Calculated properties

- BaSrAu2Sn (space group C2): PET-MAD-S 1.6 (machine-learned potential) atomic volume 28.9 Å^3/atom
- MgBa₂N₆Ge₆O₆ (space group R3̄): r²SCAN atomic volume 14.7 Å^3/atom
- Bi₄STe₂Se₃ (space group Cm): PET-MAD-S 1.6+D3(BJ) (machine-learned potential) atomic volume 30.2 Å^3/atom
- HfGeO4 (space group I41/amd): MS2 atomic volume 11.4 Å^3/atom; vs experiment: HfGeO4 (I41/a): volume 10.34 Å³/atom (diffraction)